First-principles data

## KAsS$_2$ (space group R-3)
r2SCAN+rVV10 results
shear modulus: 8 GPa
Young's modulus: 22 GPa

## Re$_4$Al$_7$Ge (space group P3$_2$12)
r2SCAN meta-GGA results
shear modulus: 115 GPa
Young's modulus: 290 GPa

## beryllium orthovanadate (space group R3)
r2SCAN meta-GGA results
shear modulus: 52 GPa
Young's modulus: 131 GPa

## HgVO3 (space group P-1)
r2SCAN meta-GGA results
shear modulus: 16 GPa
Young's modulus: 42 GPa

## Sr$_{12}$Nd$_4$O$_{15}$ (space group Im-3m)
r2SCAN meta-GGA results
shear modulus: 60 GPa
Young's modulus: 150 GPa

## nickel ditelluride (space group Pnma)
DFT (PBEsol) results
shear modulus: 37 GPa
Young's modulus: 95 GPa

## V$_2$MoGe$_2$ (space group P4/mbm)
r2SCAN meta-GGA results
shear modulus: 90 GPa
Young's modulus: 231 GPa

## Sb(BO$_3$)(TeO$_3$) (space group P-1)
r2SCAN+rVV10 results
shear modulus: 38 GPa
Young's modulus: 91 GPa

## Hf$_3$V$_4$O$_{16}$ (space group C2), spin-paired calculation
r2SCAN+U results
shear modulus: 54 GPa
Young's modulus: 146 GPa

## Ba$_3$Zn$_7$O$_{10}$ (space group Cmc2$_1$)
r2SCAN meta-GGA results
shear modulus: 37 GPa
Young's modulus: 99 GPa

## Hf$_2$BeB (space group Amm2)
DFT (PBEsol) results
shear modulus: 113 GPa
Young's modulus: 271 GPa

## TcMn$_3$Si$_4$ (space group R3)
r2SCAN meta-GGA results
shear modulus: 104 GPa
Young's modulus: 259 GPa

## Cu$_3$Ta$_7$O$_{19}$ (space group P6$_3$/mcm)
r2SCAN+U results
shear modulus: 81 GPa
Young's modulus: 213 GPa

## TiW2Re (space group F-43m)
r2SCAN meta-GGA results
shear modulus: 122 GPa
Young's modulus: 320 GPa

## Mn3CoB4 (space group Amm2)
r2SCAN meta-GGA results
shear modulus: 177 GPa
Young's modulus: 420 GPa

## LiMg$_2$Sc$_2$AsS$_4$ (space group C2/m)
r2SCAN+rVV10 results
shear modulus: 50 GPa
Young's modulus: 122 GPa

## K$_4$Mg$_2$ZrTiSi$_4$ (space group P-42m)
r2SCAN meta-GGA results
shear modulus: 19 GPa
Young's modulus: 47 GPa

## LiLaSnBi (space group P4/nmm)
r2SCAN+rVV10 results
shear modulus: 24 GPa
Young's modulus: 62 GPa

## LiMgSc$_6$Zr$_4$N$_{12}$ (space group Fmm2)
r2SCAN meta-GGA results
shear modulus: 158 GPa
Young's modulus: 379 GPa

## InCr2Te4 (space group Fd-3m)
r2SCAN meta-GGA results
shear modulus: 17 GPa
Young's modulus: 46 GPa

## rock-salt nickelous oxide
r2SCAN+U results
shear modulus: 108 GPa
Young's modulus: 277 GPa
expt.: shear modulus = 90.77 GPa (single crystal, 298 K), Young's modulus = 231.9 GPa (single crystal, 298 K)

## Y$_2$RuB$_6$ (space group Pbam)
r2SCAN meta-GGA results
shear modulus: 189 GPa
Young's modulus: 434 GPa

## Mg$_2$CdGa$_2$Sb$_2$Se$_3$ (space group Imm2)
r2SCAN meta-GGA results
shear modulus: 22 GPa
Young's modulus: 57 GPa

## 2H-molybdenum(IV) selenide
r2SCAN+rVV10 results
shear modulus: 35 GPa
Young's modulus: 85 GPa